{"formula": "CdO", "sg": "F-43m", "xc": "PBE0", "calculated band gap [eV]": 1.65, "expt.": "CdO (Fm-3m): optical gap 2.2 eV"}
{"formula": "GeSn6C", "sg": "No. 156", "case": "-1.2% (0001) biaxial strain", "xc": "GFN1-xTB (tight binding)", "elastic strain energy [meV/atom]": 1.839, "average of the two in-plane principal stresses (tension taken as positive) [GPa]": -0.852}
{"formula": "K4CdAs2", "sg": "No. 166", "xc": "PET-OMat-S (machine-learned potential)", "heat of formation [eV/atom]": -0.43}
{"formula": "PbTi2O5", "sg": "No. 59", "case": "3 GPa", "xc": "r²SCAN", "lattice constant a [angstrom]": 3.834, "cell length b [angstrom]": 11.79, "cell length c [angstrom]": 4.292, "crystal density [g/cm³]": 6.553, "mean distance to the closest neighbouring atom [angstrom]": 1.911, "shortest bond length from Ti to its first coordination sphere [angstrom]": 1.710}
{"formula": "CdZn2S3", "sg": "Imm2", "xc": "LDA", "calculated band gap [eV]": 1.58}
{"formula": "SrMg3O4", "sg": "Cmmm", "xc": "r²SCAN", "ΘD (elastic) [K]": 666.0}
{"formula": "Mn3Co4Ge", "sg": "No. 139", "case": "-0.8% (100) biaxial strain", "xc": "GGA-PBEsol", "lowest optical phonon frequency at Γ (imaginary shown as negative) [1/cm]": 170.7}
{"formula": "hafnium digermanide", "sg": "No. 70", "xc": "r²SCAN", "electron-phonon resistivity at 300 K [uOhm cm]": 14.6, "expt.": "HfGe2 (Cmcm): resistivity 170 μΩ cm (polycrystal, 293 K, four-probe)"}
{"formula": "ZrMo5", "sg": "No. 65", "xc": "PET-OMAD-S (machine-learned potential)", "heat of formation [eV/atom]": -0.02}
{"formula": "TaWMo4", "sg": "No. 164", "xc": "GGA-PBEsol", "bulk modulus K [GPa]": 276}
{"formula": "RbK2NaBr4", "sg": "No. 10", "case": "-1.5% (001) biaxial strain", "xc": "r2SCAN+D3(BJ)-ATM", "remark": "without LO-TO splitting", "highest-frequency Γ mode without LO–TO splitting [1/cm]": 158}
{"formula": "ZrVNb2N4", "sg": "Pmm2", "xc": "WC", "N(E) within ~0.2 eV of EF [states/eV per atom]": 0.459}
{"formula": "In3AuAs4", "sg": "No. 121", "xc": "r²SCAN", "lowest optical phonon frequency at Γ (imaginary shown as negative) [1/cm]": 44.52}
{"formula": "NaScAg2Cl6", "sg": "No. 146", "xc": "LDA", "volume [A^3/atom]": 22.1}
{"formula": "ordered NbAs0.125P0.875", "sg": "No. 35", "xc": "GGA-PBEsol", "heat of formation [eV/atom]": -1.06}
{"formula": "HfNbO4", "sg": "No. 119", "case": "8 GPa", "xc": "AM05", "volume [A^3/atom]": 12.7}
{"formula": "MoV2N", "sg": "No. 129", "xc": "GGA-PBEsol", "volume [A^3/atom]": 11.4}
{"formula": "CoCuSn8", "sg": "No. 21", "xc": "optPBE-vdW", "calculated band gap [eV]": 0.00}
{"formula": "VO", "sg": "R-3m", "xc": "rev-vdW-DF2", "lowest optical phonon frequency at Γ (imaginary shown as negative) [1/cm]": 277.6}
{"formula": "ordered Ba0.5Sr0.5Ga2", "sg": "No. 216", "xc": "r²SCAN", "volume [A^3/atom]": 23.8}
{"formula": "ordered Sr1.75Ca0.25As", "sg": "No. 12", "xc": "GGA-PBEsol", "heat of formation [eV/atom]": -0.90}
{"formula": "AsAt3", "sg": "No. 148", "case": "6 GPa", "xc": "PET-MAD-S 1.6+D3(BJ) (machine-learned potential)", "remark": "without LO-TO splitting", "highest-frequency Γ mode without LO–TO splitting [1/cm]": 173}
{"formula": "Fe8Al", "sg": "No. 139", "xc": "r²SCAN", "volume [A^3/atom]": 11.9}
{"formula": "Sr3Zn3Bi2AsH3", "sg": "R3", "xc": "LDA", "bulk modulus K [GPa]": 56}
{"formula": "Ta2CrIr", "sg": "No. 123", "xc": "PBEsol+DMFT", "calculated band gap [eV]": 0.00}
{"formula": "Ca2HfNbN4", "sg": "P2/m", "xc": "MACE-MPA-0 (machine-learned potential)", "lowest optical phonon frequency at Γ (imaginary shown as negative) [1/cm]": -68.41}
{"formula": "ScGa2AlN4", "sg": "No. 65", "xc": "HSE", "remark": "doubtful", "hole effective mass mh* harmonically averaged over directions [m₀]": 0.620}
{"formula": "Ti4ZnC2S", "sg": "No. 187", "case": "with the lattice vectors of V4ZnC2S", "xc": "GGA-PBEsol", "phonon-limited in-plane resistivity ρab at 300 K [uOhm cm]": 28.89, "phonon contribution to the c-axis resistivity at 300 K [uOhm cm]": 79.52, "λ": 0.439, "mean free path le of conduction electrons at 300 K [nm]": 5.934}
{"formula": "Zn2TiO4", "sg": "P-3m1", "xc": "rigid-ion Morse (force field)", "volume [A^3/atom]": 11.4, "expt.": "Zn2TiO4 (P4322): volume 10.81 Å³/atom (diffraction)"}
{"formula": "SnC7", "sg": "No. 215", "xc": "GGA-PBEsol", "effective mass of electrons [m₀]": 0.48}
{"formula": "Zn3SeTe2", "sg": "P-4m2", "xc": "AK13", "calculated Eg (direct) [eV]": 2.185}
{"formula": "GaAlInBP4", "sg": "No. 6", "xc": "GFN1-xTB (tight binding)", "ω_max(Γ) of the simulation cell [1/cm]": 592.7}